Computed values

crystal; symmetry; system; theory; atomic volume [Å^3/atom]; measured
ordered TiPtGe₀.₅Si₀.₅; R3m; -; DFT-PBEsol; 16.9; -
CaGa₄La; Imm2; -; DFT-PBEsol; 21.4; -
Co₂Mo; Cmcm; pressure: 10 GPa; r2SCAN+rVV10+SOC; 11.3; -
Rb2NaHgF6; Fm-3m; -; DFT-PBEsol; 17.0; -
ScZrN; P-6m2; +1.5% biaxial strain in the (11-20) plane; DFT-r2SCAN; 16.3; -
Br₃CaIK₂; Cm; -; DFT-PBEsol; 34.0; -
D022 Al₃Ta; -; -; BEEF-vdW; 15.9; volume 15.75 Å³/atom (293 K, diffraction)
AuCl₄K₂; P4/mmm; -; MACE-MPA-0 (machine-learned potential); 31.8; -
Cs₂F₅Mn; P4/mmm; -; r2SCAN+rVV10; 20.9; -
In2Sb2Te3SSe2; Pm; -; SCAN+rVV10; 32.1; -
MgHgSn2As3P; P1; -; DFT-r2SCAN; 27.3; -
AlCa₂O₆Ta; Fm3̄m; -; DFT-r2SCAN; 11.3; -